Computed values

With PET-OMAD-S (machine-learned potential), we obtain for Ta5WSi8 [Amm2] a volume of 14.8 Å3/atom.
Calculations on tetradymite (Bi2Te2S) [R-3m] (under +2.25% shear between [1-100] and [0001]) with LAK yield a calculated lowest direct band-gap energy E_dir of 0.766 eV. When unstrained Bi2Te2S (R-3m) is measured, the band gap is 0.22 eV (polycrystal, from the Seebeck coefficient against temperature).
Calculations on Sc2Ir3In2 [R3m] with hybrid DFT (HSE06) yield an E_f of -0.75 eV/atom.
With MS1, we obtain for BAl3P2As2 [Cmm2] a volume of 19.4 Å3/atom.
Calculations on LaRuC2 [Cmcm] (+3% shear strain between [001] and [100]) with MACE-MPA-0 (machine-learned potential) yield a strain energy per atom of 3.906 meV/atom and a σ_shear of 2.858 GPa.
Calculations on LiNaBi2Te4 [P2/m] with DFT (PBEsol) (remark: without LO-TO splitting) yield a top zone-centre optical mode of 170 cm-1.
With DFT (PBEsol), we obtain for PbSn2HgS4 [Cmmm] a volume of 23.3 Å3/atom.
With hybrid DFT (HSE06), we obtain for Cd3Zn5S6Te2 [P3m1] (ε_biax = +0.8% in the (0001) plane) a volume of 24.5 Å3/atom.
Calculations on NiSeO3 (nickel selenite) [Pnma] (ε_biax = -3% in the (001) plane) with hybrid DFT (HSE06) (remark: not the ground state) yield a magnetization M of 0.40 μ_B/atom.
With DFT (r2SCAN), we obtain for Pb2Se3 [R-3c] (remark: doubtful: the cell's symmetry or starting geometry may have kept it from a lower structure) a calculated band gap of 0.00 eV.
With SevenNet-l3i5 (machine-learned potential), we obtain for Cd6Au [R-3] (using the Cd6Cu cell parameters) a compression modulus of 67 GPa.
With r2SCAN+D3(BJ), we obtain for NbSn2Se6 [C2/m] (at a pressure of 2 GPa) a longest Nb bond length in the first coordination shell of 2.611 Å and a ΔV/V0 of -5.405 %.
Calculations on YPd2Al [P6_3/mmc] (ε_biax = -1% in the (0001) plane) with PBEsol+DMFT yield a calculated band gap of 0.00 eV.
Calculations on NiCr2SnO6 [R3] with SevenNet-0 (machine-learned potential) yield a minimum optical phonon frequency ω_min at the Γ point (imaginary modes negative) of 155.6 cm-1.
With DFT (LDA), we obtain for GaB2NSb2 [P3m1] an E_f of 0.10 eV/atom.
Calculations on Ni2Pd4Co3In3 [P3m1] with DFT (r2SCAN) yield an E_f of -0.13 eV/atom.
With hybrid DFT (HSE06), we obtain for MgPd4O8 [R-3m] (under +2.4% shear between [11-20] and [1-100]) (remark: doubtful) a calculated band gap of 1.10 eV.
Calculations on Y2TaNbPb2 [P-4m2] with MS1 yield an electronic DOS in a window of about ±0.2 eV centered on the Fermi energy of 0.969 states/eV per atom.
Calculations on SnSe (tin(II) selenide) [P2_1/m] with M06-SX yield a calculated band gap of 1.20 eV. As measured, SnSe (orthorhombic, Pnma) has a band gap of 0.9 eV.
With DFT (LDA), we obtain for CrFeIr2 [P2/m] (remark: doubtful: it includes the strain energy of another functional's geometry) an E_f of -0.19 eV/atom.
Calculations on CrV2MoN4 [P3m1] (P3m1 ordered phase, 9% dissimilar pairs) with DFT (PBEsol) yield a volume of 8.6 Å3/atom.
With PET-MAD-S 1.6 (machine-learned potential), we obtain for Pb3GeSe4 [C2/m] (remark: doubtful: it includes the strain energy of another functional's geometry) an E_f of -0.39 eV/atom.
Calculations on C6H6O7 [P2_12_12_1] with HSE06+D3(BJ) yield a calculated band gap of 6.29 eV.
Calculations on FeCu3Ni3 [I4mm] with hybrid DFT (HSE06) (remark: doubtful: it relaxed to a cell whose proportions differ from the given one's by over 8%) yield a volume of 12.0 Å3/atom.
With MACE-MPA-0 (machine-learned potential), we obtain for V6PtAl [Pm-3] a minimum optical phonon frequency ω_min at the Γ point (imaginary modes negative) of 100.6 cm-1.
With rVV10, we obtain for TiPt3S3Se5 [P3m1] a calculated band gap of 0.00 eV.
Calculations on zinc-blende strontia with MACE-MPA-0 (machine-learned potential) yield a volume of 22.7 Å3/atom. Measurements on SrO (Fm-3m) find a volume of 17.19 Å³/atom (298 K, diffraction).
With GW (G₀W₀@HSE06), we obtain for SiSb4Te7 [P-3m1] (remark: doubtful) a calculated lowest direct band-gap energy E_dir of 0.508 eV.
With DFT (r2SCAN), we obtain for SnGeCSi5 [P222] (+3% [001] uniaxial strain) a longest Si bond length in the first coordination shell of 2.367 Å and an average transverse strain of -0.805 %.
Calculations on Bi4S2SeTe3 [Imm2] with BEEF-vdW yield a volume of 32.4 Å3/atom.
Calculations on Cs2PbTe2 [Ibam] (-2.4% biaxial strain in the (001) plane) with hybrid DFT (HSE06) yield a unit-cell parameter a of 8.257 Å, a unit-cell parameter b of 15.25 Å, a cell length c of 8.003 Å, a ρ_calc of 4.799 g cm⁻³, a mean distance to the closest neighbouring atom of 3.390 Å and a shortest Te–neighbor distance in the first coordination shell of 3.140 Å.
With DFT (r2SCAN), we obtain for WGaBr6 [F-43m] a volume of 33.3 Å3/atom.